Calculated properties

r2SCAN+rVV10 gives hexagonal Co5Ni(10-10) surface (P-62m, #189) (7.4 Å thick film) a net magnetic moment of 1.70 μB/atom.
r2SCAN+D3(BJ) predicts that LiTiSi2O6 clinopyroxene (C2/c, #15) has a net magnetic moment of 0.10 μB/atom.
MS-B86bl predicts that the (11-20) surface of YIr2O6 (P-31m) (7.8 Å film) (remark: not the ground state; doubtful: the cells may differ in a second way, such as a distortion that only some of them made, so their differences needn't come from the stated change) has a net magnetic moment of 0.11 μB/atom.
PBEsol+U gives wolframite-type ferric vanadate(001) surface (P2/c, #13) (9.5 Å thick film) (remark: not the ground state) a net magnetic moment of 0.83 μB/atom.
PBEsol gives cubic Rb2ReBr6 (Fm-3m, #225) (remark: not the ground state) a net magnetic moment of 0.33 μB/atom.
PBEsol gives monoclinic EuIn4(100) surface (C2/m, #12) (11.1 Å thick film) a net magnetic moment of 1.41 μB/atom.
HSE03 predicts that tetragonal GdMn2Si2(100) surface (I4/mmm, #139) (7.7 Å thick film) has a net magnetic moment of 2.93 μB/atom.
r2SCAN+SOC gives hexagonal GdAuSn(10-10) surface (P6_3mc, #186) (4.0 Å thick film) a net magnetic moment of 2.55 μB/atom.
r2SCAN+rVV10 gives tetragonal MnGe2(100) surface (I4/mcm, #140) (11.7 Å thick film) a net magnetic moment of 0.98 μB/atom.
HSE06 predicts that the (110) surface of FeCo2Ga (Fm-3m) (6.0 Å film) has a net magnetic moment of 1.59 μB/atom.
r2SCAN+D3(BJ) gives tetragonal Ca2FeO3Br (P4/nmm, #129) (remark: not the ground state) a net magnetic moment of 0.67 μB/atom.
HSE06 predicts that hexagonal Ta2Fe3Ga(10-10) surface (P6_3/mmc, #194) (8.3 Å thick film) has a net magnetic moment of 1.34 μB/atom.
PBEsol gives tetragonal FeNi4 (I4/m, #87) a net magnetic moment of 1.02 μB/atom. As measured, Fe0.2Ni0.8 (alloy, Fm-3m) has a saturation moment per atom of 1.03 μB (magnetisation).
HSE06 gives a (001) film of Co2PtNi2 (about 8 Å thick ({110} on the underlying tetragonal axes), with Mn for the outermost Co) a net magnetic moment of 1.79 μB/atom.
r2SCAN predicts that hexagonal Co12Ni3Pd (P-6m2, #187) has a net magnetic moment of 1.52 μB/atom.
r2SCAN predicts that monoclinic Zr3Sc5Fe2Co6 (C2, #5) has a net magnetic moment of 0.17 μB/atom.
r2SCAN gives monoclinic Fe5Ga(110) surface (C2/m, #12) (10.4 Å thick film) a net magnetic moment of 2.25 μB/atom.
r2SCAN predicts that the (11-20) surface of RbNiBr3 (P63/mmc) (14.5 Å film) (remark: not the ground state) has a net magnetic moment of 0.40 μB/atom.
PBEsol gives rhombohedral PrTlTe2 (R-3m, #166) a net magnetic moment of 0.50 μB/atom.
MGGAC gives a sheet of VSn2S5Se (Cm) (2 layers) a net magnetic moment of 0.11 μB/atom.
LDA predicts that tetragonal FePt2Au(110) surface (P4/mmm, #123) (3.9 Å thick film) has a net magnetic moment of 1.00 μB/atom.
PBEsol predicts that the (10-10) surface plane of hexagonal FeB4 (iron tetraboride) (P6_3/mmc, #194) (7.4 Å thick film) has a net magnetic moment of 0.12 μB/atom.
r2SCAN predicts that Co3CuNi (Cm) has a net magnetic moment of 1.25 μB/atom.
HSEsol predicts that tetragonal FeRh5Ga4(110) surface (P4/mmm, #123) (4.2 Å thick film) has a net magnetic moment of 0.51 μB/atom.